DFT results

With HSE06, we obtain for HfZr2PtAuNiAl3 (space group Imm2) a calculated band gap of 0.0 eV. Calculations on ordered Mg0.5Hg0.5S (space group Cm) with r2SCAN yield a calculated band gap of 1.5 eV. Calculations on TiNi3Al4(1 0 0) (space group I4/mmm) (9.7 Å slab) with HSE06 yield a calculated band gap of 0.0 eV. Calculations on IrPTe(0 1 0) (space group Pmn21) (4.9 Å slab) with HSE06 yield a calculated band gap of 0.0 eV. Calculations on Sc8RuCu2(1 1 0) (space group C2/m) (8.9 Å slab) with r2SCAN yield a calculated band gap of 0.0 eV. With PBEsol, we obtain for ZrO2 (space group P42/nmc) a calculated band gap of 4.0 eV. As measured, it has a band gap of 5.8 eV (tetragonal). With HSE06, we obtain for monoclinic Cu2GeS3 (space group Cc) a calculated band gap of 1.3 eV. When it is measured, the band gap is 1.65 eV (powder, 295 K, quantum-efficiency edge). Calculations on Cs2PtF4Cl2(1 0 0) (space group I4/mmm) (10.4 Å slab) with HSE12 yield a calculated band gap of 4.2 eV. With HSE06+D3, we obtain for ReTe2 (space group P-1) a calculated band gap of 0.8 eV. With HSE06, we obtain for Pt3Ni7(1 1 0) (space group Pmm2) (8.4 Å slab) a calculated band gap of 0.0 eV. With HISS, we obtain for BaPt2Ga2 (space group P4/nmm) a calculated band gap of 0.0 eV. Calculations on La2Zr3Zn2(11-20) (space group R3m) (12.7 Å slab) with PBEsol yield a calculated band gap of 0.0 eV. With HISS, we obtain for AgCuSnTe3 (space group P21/m) a calculated band gap of 0.0 eV. Calculations on BaCrO4(1 0 0) (space group Cmcm) (7.7 Å slab) with LDA+U yield a calculated band gap of 3.1 eV. Experiment gives bulk BaCrO4 (Pnma) an optical gap of 2.63 eV (at an unstated temperature). With HISS, we obtain for the (100) surface of MgZn2S2Te (space group Imm2) (4.0 Å film) a calculated band gap of 3.3 eV. Calculations on Fr4RbBr5(0 1 0) (space group Immm) (7.3 Å slab) with HSE06 yield a calculated band gap of 5.0 eV.